According to DFT-PBEsol, InHgO (P4/mmm) has a formation energy per atom of -0.15 eV/atom. At the SevenNet-l3i5 (machine-learned potential) level, Ga2AlAs3 (Imm2) (-2% biaxial strain in the (001) plane) shows an average volume per atom of 23.3 Å^3/atom. At the r2SCAN+D3(BJ)-ATM level, ordered MoS₀.₅Se₁.₅ (P3̄m1, #164) (P-3m1 order with 20% unlike pairs) shows an energy difference ΔE with respect to the P3m1 ordered configuration of 0.910 meV per atom. At the mBJ level, ScAgTi₂O₆ (I4̄2m, #121) (remark: doubtful) shows a hole effective mass m_h* harmonically averaged over directions of 1.896 m_e. At the optB86b-vdW level, KLaZr₂O₆ (Pmm2, #25) (remark: doubtful) shows a hole effective mass m_h* harmonically averaged over directions of 2.086 m_e. At the DFT-PBEsol level, defect chalcopyrite zinc indium selenide (+1.5% biaxial strain in the (001) plane) shows an average volume per atom of 26.8 Å^3/atom. Measurements on unstrained ZnIn2Se4 (I-4) find a volume of 26.60 Å³/atom (diffraction). At the DFT-PBEsol level, Zn3InGaO6 (R3m) (at 3 GPa) shows an average volume per atom of 11.6 Å^3/atom. According to DFT-PBEsol, LaInO3 (R-3c) (-1% uniaxial strain along [0001]) has an a-axis lattice constant of 5.895 Å, a c-axis lattice parameter of 13.80 Å, a ρ of 7.237 g/cm3, an average nearest-neighbor distance ⟨d_NN⟩ of 2.182 Å, a minimum distance from O to its nearest neighbors of 2.148 Å and a longest O bond length in the first coordination shell of 2.320 Å. At the DFT-PBE level, Ba₂TiMnO₆ (P4/mmm, #123) (remark: not the ground state) shows a max. atomic spin moment m_s of 2.622 μ_B. According to r2SCAN+D3(BJ), SnSTe (P63mc) (on the lattice of WSTe) has a mean density of states in a window of roughly ±0.2 eV centred on E_F of 0.548 states/eV per atom. At the DFT-PBE level, SnCSi₆ (P4̄2m, #111) (-0.5% biaxial strain in the (001) plane) shows an average volume per atom of 18.9 Å^3/atom. According to DFT (LDA), HfSi₅N₈ (Pm, #6) (remark: doubtful) has an electron effective mass of 0.99 m_e. According to DFT-PBEsol, SrZn₂N₂ (P2/m, #10) (-1.6% uniaxial strain along [100]) has a mean density of states in a window of roughly ±0.2 eV centred on E_F of 0.208 states/eV per atom, a strain-induced change in total energy of 1.206 meV per atom and a uniaxial stress (+ tensile, − compressive) of -1.549 GPa. At the PBE+D3(BJ) level, Sn₃MgO₄ (P4mm, #99) shows an average volume per atom of 17.2 Å^3/atom. According to DFT-PBE, ordered ZnSe₀.₅Te₀.₅ (Amm2, #38) has a mean density of states in a window of roughly ±0.2 eV centred on E_F of 0.251 states/eV per atom and a ⟨v_F⟩ of 4.718 10⁵ m/s. According to PET-OMat-S (machine-learned potential), Cu₂OS (R3̄m, #166) (remark: without LO-TO splitting) has a maximum zone-center phonon frequency (no LO-TO splitting) of 312 cm^-1. At the rVV10 level, AlBP₂ (P3m1, #156) shows a formation energy per atom of 0.01 eV/atom. According to DFT (r2SCAN), hexagonal close-packed lutecium (+3% biaxial strain in the (0001) plane) has an a-axis lattice constant of 3.613 Å, a c-axis lattice parameter of 5.404 Å, a ρ of 9.511 g/cm3, an average nearest-neighbor distance ⟨d_NN⟩ of 3.414 Å, a minimum distance from Lu to its nearest neighbors of 3.414 Å and a longest Lu bond length in the first coordination shell of 3.613 Å. Experiment gives unstrained Lu (P63/mmc) a density of 9.841 g/cm³ (293 K, given as specific gravity). Experiment gives unstrained Lu (hexagonal, P63/mmc) a = 3.505, c = 5.553 Å. According to rev-vdW-DF2, Zr₃Ta₃Ga₄ (Amm2, #38) has a mean density of states in a window of roughly ±0.2 eV centred on E_F of 0.712 states/eV per atom. At the DFT (r2SCAN) level, ordered PbS₀.₅Te₀.₅ (C2/m, #12) (remark: doubtful: it includes the strain energy of another functional's geometry) shows a formation energy per atom of -0.56 eV/atom. According to GW (G0W0@PBE), RbLiTa2O6 (Pmm2) has a theoretical minimum direct band gap of 3.638 eV. At the LAK level, SnCdSTe (R3m) (remark: doubtful: so small a gap may close between the k-points) shows a theoretical band-gap energy of 0.08 eV. According to MACE-MPA-0 (machine-learned potential), Mg4Zn3O7 (R-3m) has a frequency of the lowest Γ-point optical mode (negative values denote imaginary frequencies) of 66.52 cm^-1. At the DFT-PBEsol level, HfTa₄C₅ (tetratantalum hafnium pentacarbide) (Immm, #71) (+1% uniaxial strain along [001], other dimensions held) shows a theoretical band-gap energy of 0.00 eV. At the PET-MAD-S 1.6 (machine-learned potential) level, Zr2Y (R-3m) shows an average volume per atom of 26.0 Å^3/atom. At the PW91 level, hexagonal gallium monophosphide shows a theoretical minimum direct band gap of 1.374 eV. Experimentally, GaP (P63mc) has a band gap of 2.19 eV (nanostructure, film, 10 K, photoluminescence excitation). According to DFT (r2SCAN), Fe₃Ir₄Ni₂Si₃ (P3̄m1, #164) has a degree of spin polarisation around E_F of -26.17 % and a max. atomic spin moment m_s of 3.171 μ_B. According to DFT-PBEsol, Ba₃ReH₇ (P6₃/mmc, #194) (on the lattice of Ca3ReH7) has a theoretical band-gap energy of 0.00 eV. At the PBE+D3(BJ) level, PbSi₄C₇ (P6̄, #174) (+0.75% uniaxial strain along [1-100]) shows a theoretical band-gap energy of 0.20 eV. According to WC, Ba₂OI₂ (Cmmm, #65) (+2% uniaxial strain along [010], other dimensions held) has a strain-induced change in total energy of 1.497 meV per atom and a uniaxial stress (+ tensile, − compressive) of 0.713 GPa. At the TPSS level, TaVSe5 (I4mm) (at 3 GPa) shows a net spin moment of 0.07 μB/atom. At the DFT-PBEsol level, HfGeO₄ (hafnium germanate) (Cmmm, #65) shows a ρ of 7.983 g/cm3, an average nearest-neighbor distance ⟨d_NN⟩ of 1.937 Å, an a-axis lattice constant of 6.500 Å, a lattice parameter b of 6.627 Å, a c-axis lattice parameter of 3.043 Å and an average nearest-neighbor distance at the 6-coordinate Hf site of 2.056 Å.